We ran MACE-MPA-0 (machine-learned potential) on In3GaTe2Se2 [No. 22] (-0.75% biaxial strain in the (010) plane) and found that its energy difference ΔE with respect to the unstrained lattice is 0.586 meV atom⁻¹ and its avg. in-plane stress (+ = tension) is -0.416 GPa.

When SiC [No. 156] (+0.75% biaxial strain in the (0001) plane) is calculated with EDIP (force field), the cell volume per atom is 10.5 Å³ per atom. In the lab, unstrained SiC (R3m) shows a volume of 10.33 Å³/atom (diffraction).